Simulation summary

Crystal & Space group & System & Method & Remark & Result & experiment \\
\hline
TiWRuAl2 & I4mm & +1% uniaxial strain along [100] & PBEsol & - & mean atomic volume 14.6 Å3/atom & - \\
cubic WCo2Si & Fm-3m & - & WC & - & N(E) within ~0.2 eV of EF 1.400 states/eV per atom; average vF 2.009 10⁵ m/s; spin polarisation of the electronic states near the Fermi level -49.16 %; largest single-site spin moment (m_max) 0.422 μ_B & - \\
rhombohedral LaWAs3 & R-3c & - & PBEsol & - & mean atomic volume 22.2 Å3/atom & - \\
Tl4O3 & - & sheet, +1% biaxial strain in its plane & PBEsol & - & E_vac − E_CBM 3.65 eV & - \\
hexagonal In2SbF & P-6m2 & - & r2SCAN+rVV10 & - & N(E) within ~0.2 eV of EF 0.416 states/eV per atom & - \\
CdZn3O4 & Pm & -1.5% biaxial strain in the (001) plane & PET-MAD-S 1.6 (machine-learned potential) & - & mean atomic volume 12.6 Å3/atom & - \\
HfMoN2 & P-3m1 & P-3m1 order with 8% unlike pairs & PET-OMat-S (machine-learned potential) & - & heat of formation -0.89 eV/atom & - \\
tetragonal GeSiS4 & I-4 & +1.2% uniaxial strain along [110] & MACE-MPA-0+D3(BJ) (machine-learned potential) & - & strain energy 0.310 meV per atom; tension-positive uniaxial stress 0.359 GPa & - \\
IrPt2PdSi4 & Pm & +2% biaxial strain in the (001) plane & r²SCAN & - & mean atomic volume 15.1 Å3/atom & - \\
monoclinic ScGaAl6N8 & C2/m & +1.5% biaxial strain in the (100) plane & PBEsol & - & harmonic average of the effective mass of holes over crystal directions 0.513 m_0; strain energy 5.100 meV per atom; average in-plane stress (tensile positive) 6.087 GPa & - \\
cubic ScGe2TaO6 & Fm-3m & - & mBJ & - & calculated energy gap 2.79 eV & - \\
wurtzite AlN & P63mc & - & HSE06@PBE & - & calculated Eg (direct) 5.380 eV & band gap = 6.2 eV (adamantine, 300 K) \\
orthorhombic HfNiSi2 & Pmn21 & -0.75% uniaxial strain along [100] & PBE & - & calculated energy gap 0.00 eV & - \\
TaNbO5 & Pmm2 & -0.5% uniaxial strain along [001] & PBE & - & distance from oxygen to the furthest atom in its first coordination sphere 2.173 Å; mean lateral strain ε_lat 0.182 % & - \\
Ag3Ga & Pm-3m & - & LDA & - & lowest zone-center optical phonon frequency (negative if imaginary) 94.43 1/cm & - \\
Ca5V2BiO10 & P1 & - & r²SCAN & - & net spin moment 0.17 Bohr magnetons per atom & - \\
rhombohedral In2Ga3As3P2 & R3m & - & MS2 & - & calculated energy gap 0.97 eV & - \\
orthorhombic GdScO3 & - & -1.5% uniaxial strain along [100] & PBE & doubtful & electron effective mass m* 4.27 m_0 & - \\
wurtzite GaSb & - & - & LDA & doubtful: the gap is so narrow that the bands may be crossed or inverted & calculated Eg (direct) 0.031 eV & GaSb (P63mc): band gap = 0.84 eV (nanostructure, monochromated valence EELS onset) \\
rock-salt VN & - & - & LDA & - & bulk modulus 362 GPa & VN (B1, Fm-3m): bulk modulus = 268 GPa (film on MgO substrate, may not reflect bulk value) \\
In2GaYN4 & P3m1 & - & PBEsol & - & mean atomic volume 15.0 Å3/atom & - \\
NbPtS4 & P2/m & - & PBE+D3(BJ) & - & mean atomic volume 18.8 Å3/atom & - \\
tetragonal Ga5AsSb4 & P4/mmm & - & r²SCAN & - & cell length a 3.742 Å; c lattice constant 15.91 Å; density ρ 6.789 g/cm3; average distance from each atom to its closest neighbor 2.986 Å & - \\
tetragonal Sr2ZrTiO6 & I4/m & - & PBEsol & - & static dielectric constant ε0 74.0 & - \\